Simulation summary

Al5 Cu1 Mo1 W1 (P4/mmm); SevenNet-l3i5 (machine-learned potential) (remark: without LO-TO splitting); highest zone-center phonon: 343 cm⁻¹
CuAu-ordered Ga0.5Al0.5As (P-4m2), under uniaxial strain of +1.5% in the [100] direction; DFT-LDA; lattice constant c: 5.571 Å; density: 4.586 g/cm³; mean distance to the nearest neighbour: 2.433 Å; shortest distance from As to its first shell of neighbours: 2.433 Å; longest distance from As to its first shell of neighbours: 2.444 Å; mean transverse strain: -0.373 %
NaCl-type molybdenum mononitride; GGA-PBE; volume: 10.2 Å³ per atom; vs measured: MoN (P63mc): volume 10.01 Å³/atom (diffraction)
ordered Hf0.25Ti0.75O2 (C2/m), strained +1.5% in shear between [100] and [010]; optB88-vdW; hole mass (harmonic mean over directions): 2.464 m_e; energy relative to the unstrained cell: 0.882 meV/atom; shear stress: 1.704 GPa
Ca3Mg3Gd2 (R-3m); GGA-PBEsol; largest spin moment on one atom: 6.930 μB
C1 N1 Ti4 V2 (P-3m1); GGA-PBE; volume: 13.2 Å³ per atom
Se5 Ta1 V1 (I4mm); PET-OMAD-S (machine-learned potential); volume: 35.9 Å³ per atom
PdIr3SiGe3 (Pm); MACE-MPA-0 (machine-learned potential); volume: 15.7 Å³ per atom
hexagonal GaTe (P63/mmc); DFT-LDA; density of states within about 0.2 eV of the Fermi level: 0.026 states/eV per atom
6H-SiC (P63mc), started as P63mc (form 2); GGA-PBEsol; calculated band gap: 1.91 eV; vs measured: band gap 3.03 eV (6H)
thortveitite-type lutetium disilicate; GGA-PBEsol; volume: 12.5 Å³ per atom; vs measured: volume 12.51 Å³/atom (293 K, diffraction)
Be1 C1 Ge1 Te1 (I2_12_12_1), (010) biaxial strain, ε_∥ = +3%, ε_⊥ = 0; GGA-PBEsol; density of states within about 0.2 eV of the Fermi level: 0.179 states/eV per atom; energy relative to the unstrained cell: 16.98 meV/atom; mean in-plane stress, positive in tension: 5.453 GPa